{"compound": "orthorhombic VRh₂Pt₃", "space_group": "Fddd", "method": "r2SCAN with spin–orbit coupling", "rhodium orbital moment m_orb for S ∥ a [μ_B]": 0.019, "orbital moment μ_L of V for b-axis magnetisation [μ_B]": 0.039, "orbital moment μ_L of Rh for b-axis magnetisation [μ_B]": 0.004}
{"compound": "hexagonal Tl₃BO₃", "space_group": "P6₃/m", "system": "temperature: 300 K", "method": "r²SCAN", "κ_L along c in a single 100 nm grain [W m⁻¹ K⁻¹]": 1.1}
{"compound": "monoclinic InSb₂Se₄Br", "space_group": "C2/m", "method": "revTPSS", "lattice constant a [Å]": 21.072, "b [Å]": 4.007, "lattice parameter c [Å]": 12.150, "crystallographic angle β [°]": 119.46, "experimental value": "a = 20.772, b = 4.002, c = 11.939 Å (293 K, X-ray diffraction, on the paper's own axes)"}
{"compound": "orthorhombic Fr₂CoCrS₄", "space_group": "Fddd", "method": "r2SCAN+rVV10 shifted to the HSE06 gap", "calculated absorption onset relative to the band gap [eV]": 0.52, "direct optical absorption onset E_onset at 10 μm⁻¹ [eV]": 1.78, "direct-transition absorption coefficient α(589 nm) [per μm]": 14, "ideal solar cell efficiency for a 0.5 μm thick absorber with direct absorption only [%]": 17.7}
{"compound": "tetragonal Y₂Pd₃AuSi₄", "space_group": "P4̄m2", "method": "r²SCAN", "principal EFG component V_zz at the Au site [×10²¹ V/m²]": -7.38, "electric field gradient asymmetry η at the gold nucleus": 0.00, "Au NQCC (absolute value) [MHz]": 97.6, "highest Au NQR frequency [MHz]": 48.8}
{"compound": "1L-Bi₂Te₂S/1L-MoSe₂", "method": "r2SCAN+rVV10 with HSE06 band edges", "remark": "this method failed a lab check: barrier for holes", "hole barrier from MoSe₂ into Bi₂Te₂S [eV]": -0.037}
{"compound": "FrAuUTe3", "space_group": "Cmcm", "system": "197Au Mössbauer spectrum", "method": "r2SCAN+rVV10", "Au quadrupole splitting [mm/s]": -0.52, "principal EFG component V_zz at the Au site [×10²¹ V/m²]": -4.89, "electric field gradient asymmetry η at the gold nucleus": 0.19}
{"compound": "YbB2O4", "space_group": "Pbcn", "system": "at 300 K", "method": "r²SCAN", "heat-capacity-weighted anharmonic phonon linewidth as a percentage of frequency": 3.1}
{"compound": "I4̄2d AgInS₂ (101)/I4̄2d CdGeAs₂ (101), coincidence cell 2", "method": "r2SCAN+rVV10", "remark": "this method missed its lab check", "hole barrier from AgInS₂ into CdGeAs₂ [eV]": -0.24, "electron barrier from CdGeAs₂ into AgInS₂ [eV]": 0.43}
{"compound": "amorphous Al₄₀O₆₀", "system": "chromium-on-aluminum substitution (Cr(Al)), site-to-site average", "method": "HSE", "remark": "this method missed its lab check; a learned potential made the glass; often inside a band", "unrelaxed charge transition level from E_VBM, 0 → +1 in the 0 geometry [eV]": -0.09, "vertical CTL (0 → +1) depth from the CBM [eV]": 5.55, "unrelaxed charge transition level from E_VBM, 0 → -1 in the 0 geometry [eV]": 5.53, "vertical CTL (0 → -1) depth from the CBM [eV]": -0.09}
{"compound": "tetragonal Ni₂IrGe", "space_group": "P4/mmm", "method": "r²SCAN", "Ir NQCC (absolute value) [MHz]": 471, "highest Ir NQR frequency [MHz]": 236}
{"compound": "orthorhombic CeEuAgTe₂Se", "space_group": "Cmcm", "method": "r2SCAN+rVV10 shifted to the HSE06 gap", "zero-frequency electronic refractive index": 2.83, "electronic contribution to the dielectric constant": 7.99, "refractive index n (λ = 589 nm)": 2.66, "double refraction at long wavelengths": 0.136, "birefringence (λ = 589 nm)": 0.006, "direct optical absorption onset E_onset at 1 μm⁻¹ [eV]": 1.57}